DFT results

With r²SCAN, we obtain for a (012)-oriented surface of K5Te (No. 59) a surface energy of 0.12 J/m².

With r²SCAN, we obtain for TiTaWSb (Pmmm) a density of 12.81 g/cm³, an energy above competing phases of 207 meV/atom, a cohesive energy of 5.92 eV/atom and a states at Fermi level of 0.35 per eV per atom.

With r2SCAN+rVV10, we obtain for Sm4Ni10As7 (No. 174) a formation energy of -0.85 eV per atom.

Calculations on Ir7PtBi6Sb3S7 (No. 146) with Meep, on r2SCAN+rVV10 with the gap of HSE06 yield a wire-grid extinction ratio at 248 nm of 37.2 dB and a wire-grid transmittance at 248 nm of 44 %.

Calculations on Ti3Pd5 (No. 123) with r²SCAN yield a density of 9.12 g/cm³, an energy above competing phases of -3 meV/atom, a cohesive energy of 4.94 eV/atom and a states at Fermi level of 0.57 per eV per atom.

With the Bethe-Salpeter equation (on r2SCAN's bands), we obtain for trilithium vanadate (No. 31) (gap: G0W0) a binding energy of the lowest singlet exciton by the Bethe-Salpeter equation of 2.813 eV, a height of the first bright exciton above the lowest singlet of 297 meV, a separation of the lowest singlet from the first that isn't dark of 292 meV and a height of the lowest singlet exciton above the lowest triplet of 384.0 meV.

With r²SCAN, we obtain for AgPd2Al5O10H2 (No. 166) a shear modulus of 82 GPa and a Young's modulus of 216 GPa.

Calculations on K3Na2AlGe2S8 (No. 5) with r²SCAN yield a formation energy of -1.13 eV per atom.

Calculations on YBiTe3 (No. 70) with HSE yield a calculated least direct gap of 1.93 eV, a density of 6.18 g/cm³ and an energy above competing phases of 30 meV/atom. In experiments on YBiTe3 (Bi2Te2S type, R-3m), the density is 6.78 g/cm³ (directly measured density).

Calculations on a (310)-oriented surface of AgIr3O8 (No. 65) with r²SCAN yield a work function of 6.59 eV.

With r²SCAN, we obtain for Sr6CaBi2F10 (No. 139) a volume of 19.7 Å³ per atom.

Calculations on ZrTiRu4Sn2 (No. 123) (temperature: 300) with Boltzmann equation in r2SCAN+rVV10 (remark: without scattering by electrons) yield a mean lattice thermal conductivity in r2SCAN with dispersion forces at 300 K of 18.7 W/(m K), a lattice thermal conductivity in its worst direction at 300 K by the Boltzmann equation in r2SCAN of 17.98 W/(m K) and a ratio of the best direction's lattice thermal conductivity to the worst's at 300 K by the Boltzmann equation in r2SCAN of 1.06.

With r²SCAN, we obtain for hafnium titanate (No. 60) a formation energy of -3.53 eV per atom. Measurements on HfTiO4 (orthorhombic alpha-PbO2 type, disordered, Pbcn) find a formation enthalpy of -2034 kJ/mol (powder, 298 K, oxide-melt solution calorimetry with tabulated oxide enthalpies).

Calculations on a (32-51)-oriented surface of Cu14Zn9Si3 (No. 160) with r²SCAN yield a surface energy of 1.35 J/m².

With r²SCAN, we obtain for Ni4Be4P (No. 160) a density of 5.83 g/cm³, a cohesive energy of 4.56 eV/atom and a states at Fermi level of 0.355 per eV per atom.

With r2SCAN+rVV10, we obtain for chalcopyrite silver thioaluminate a calculated band gap of 2.50 eV. In the lab, AgAlS2 (I-42d) shows a band gap of 3.13 eV (single crystal, room-temperature gap).

With r²SCAN, we obtain for SrHgZn4 (No. 187) a shear modulus of 30 GPa and a Young's modulus of 77 GPa.

With strained cells' stresses (r2SCAN+rVV10), we obtain for hexagonal antiperovskite Ba3SbN (temperature: 600, bands: hse06, carriers: holes, doping: 19) a longitudinal modulus, as AMSET was given it of 53 GPa.

With r²SCAN, we obtain for Ba2OsH6 (Fm-3m) a density of 5.98 g/cm³, an energy above competing phases of -155 meV/atom and a cohesive energy of 3.56 eV/atom.

With r²SCAN, we obtain for Pd4Pt16As5Se11 (No. 1) a volume of 18.6 Å³ per atom.

With r2SCAN+rVV10, we obtain for TiTe5 (No. 63) a volume of 31.9 Å³ per atom.

Calculations on MgMoB4 (No. 191) (spin-orbit: if heavy) with r²SCAN yield a logarithmic mean energy of the phonons that couple in r2SCAN, with any correction for spin-orbit coupling of 39.3 meV, a London penetration depth without defects in r2SCAN, with any correction for spin-orbit coupling of 45 nm, a coherence length without defects in r2SCAN, with any correction for spin-orbit coupling of 5035 nm and a product of λ and the phonons' mean square energy in r2SCAN, with any correction for spin-orbit coupling of 1061 meV².

With r2SCAN+rVV10, we obtain for Y2ZnS4 (Fd-3m) a calculated Kane energy of the transition across the least direct gap of 0.49 eV.

Calculations on Na3CuH4 (No. 121) with HSE yield a formation energy of -0.15 eV per atom.